Simulation summary

| formula | symmetry | system | measured | method | average volume per atom [Å^3/atom] |
|---|---|---|---|---|---|
| HgGeO3 | R32 | - | - | DFT-PBE | 12.3 |
| Au2O3 | Fdd2 | - | volume = 12.95 Å³/atom (diffraction) | CHGNet 0.3.0 (machine-learned potential) | 14.2 |
| Eu14Ga3As9P3 | R3 | - | - | PBE+U | 27.8 |
| AlGa2As3 | P3m1 | - | - | DFT (LDA) | 22.4 |
| CoPd | R-3m | - | - | DFT-PBE | 13.4 |
| Nb2MoRu9 | P4/mmm | at 6 GPa | - | DFT-PBE | 14.3 |
| zinc blende InP | F-43m | - | volume = 25.41 Å³/atom (diffraction) | RPBE | 27.0 |
| Ba2SrTi3O9 | P4/mmm | +1% uniaxial strain along [001] | - | rigid-ion Morse (force field) | 12.6 |
| AlB2-type MgB2 | P6/mmm | - | volume = 9.68 Å³/atom (diffraction) | DFT-PBE | 9.6 |
| LiPdAl2 | Fm-3m | - | volume = 13.81 Å³/atom (diffraction) | WC | 14.0 |
| Ta | Im-3m | - | volume = 18.06 Å³/atom (diffraction) | rSCAN | 18.0 |
| Sn5STe4 | I4/mmm | -0.5% biaxial strain in the (001) plane | - | DFT-PBE | 31.2 |
| zinc blende SiC | - | - | volume = 10.35 Å³/atom (diffraction) | SevenNet-l3i5 (machine-learned potential) | 10.5 |
| Na2LaBiSb | P4/nmm | - | - | PET-OMat-S (machine-learned potential) | 31.1 |
| Sr2H2ClBr | P4mm | +0.8% uniaxial strain along [100] | - | PET-MAD-S 1.6+D3(BJ) (machine-learned potential) | 20.5 |
| Mg2HgSn2S5 | I4/mmm | - | - | PET-OMat-S (machine-learned potential) | 21.8 |
| Ru5GeSi4 | R-3m | - | - | DFT-PBEsol | 12.6 |
| Ga6N5P | P3m1 | - | - | PBE+D3(BJ) | 12.9 |
| Pb2ZrTiO6 | P4mm | +0.75% uniaxial strain along [110] | - | PET-MAD-S 1.6 (machine-learned potential) | 13.8 |
| NaF | P6_3/mmc | - | NaF (Fm-3m): volume = 12.49 Å³/atom (341 K, diffraction) | DFT-PBEsol | 15.0 |
| Cs2Sn2Cl3Br3 | Pmm2 | +2.4% biaxial strain in the (001) plane | - | DFT-r2SCAN | 38.7 |
| Na3CuI4 | R-3m | at 1 GPa | - | DFT-PBE | 30.1 |
| NaLiSe2 | P3m1 | - | - | DFT-PBEsol | 21.9 |
| TaNbRu2 | P4/mmm | - | - | MACE-MPA-0 (machine-learned potential) | 16.2 |
| Li2CrGeO5 | Pmn21 | - | - | PBE+U | 10.9 |
| KLaRu2O6 | Amm2 | - | - | r2SCAN+rVV10 | 12.1 |
| Y6Cr2PtAu9 | R-3 | - | - | DFT-PBE | 21.2 |
| Mg5S3Se2 | R3m | - | - | DFT (LDA) | 23.8 |
| Li4Ti2PbSiO10 | P-4m2 | - | - | SevenNet-l3i5 (machine-learned potential) | 11.7 |
| Al2MnAg | P4/mmm | - | - | PET-OMat-S (machine-learned potential) | 14.8 |
| Sm2CrAlO6 | P4/mmm | at 4.5 GPa | - | DFT-PBE | 10.7 |
| Ta3Mn3Sb2 | Pmm2 | +2.4% biaxial strain in the (010) plane | - | PET-OMat-S (machine-learned potential) | 17.5 |